First-principles data

N2 Ta1 W1 [P3m1] by DFT (PBE) -> V/N 12.5 Å3/atom
Nb1 O6 Pb2 Sc1 [Pmm2], +0.8% uniaxial strain along [010] by DFT (LDA) -> total energy per atom referenced to zero strain 0.595 meV per atom, uniaxial stress (tension positive) 1.772 GPa
ordered Mg0.5Zn0.5O [Pmc2_1], +3% shear strain between [001] and [100] by DFT (PBEsol) -> total energy per atom referenced to zero strain 1.415 meV per atom, shear stress 1.275 GPa
N1 S1 Ta2 [Amm2] by DFT (PBEsol) -> V/N 13.8 Å3/atom
Ca1 Lu2 S4 [Fd-3m] by DFT (PBE) -> ν_VRH 0.382, isotropic aggregate VP 4.162 km/s, aggregate shear-wave velocity VS 1.822 km/s, Debye temperature derived from elastic moduli 206.9 K
Li1 Rb1 S1 [P4/nmm] by RPBE -> theoretical Eg (direct) 2.733 eV
Al2 O6 Sr1 Ti1 [Imm2] by revTPSS (remark: doubtful: it includes the strain energy of another functional's geometry) -> ΔEf -2.94 eV/atom
As1 Ga3 P2 [I-4m2] by PET-OMat-S (machine-learned potential) -> V/N 21.8 Å3/atom
rutile TiO2 [P4_2/mnm], +4.5% uniaxial strain along [110] by DFT (LDA) -> V/N 10.5 Å3/atom; vs experiment: unstrained TiO2 (P42/mnm): volume = 10.39 Å³/atom (diffraction)
Sn1 Te4 Ti1 [P3m1] by rev-vdW-DF2 -> electronic DOS in a window of about ±0.2 eV centered on the Fermi energy 0.595 states/eV per atom
Ir3Al [Pm-3m], on the lattice of Ir3In by DFT (r2SCAN) -> lowest Γ-point phonon frequency excluding acoustic modes (imaginary reported as negative) 63.35 cm^-1
wurtzite BN, +2% biaxial strain in the (11-20) plane by PBEsol+D3(BJ) (remark: without LO-TO splitting) -> highest phonon wavenumber at q = 0 (without LO–TO splitting) 1098 cm^-1; vs experiment: unstrained BN (hexagonal, AA' stacking, P63/mmc): highest zone-centre phonon = 1366 cm⁻¹ (Raman spectroscopy)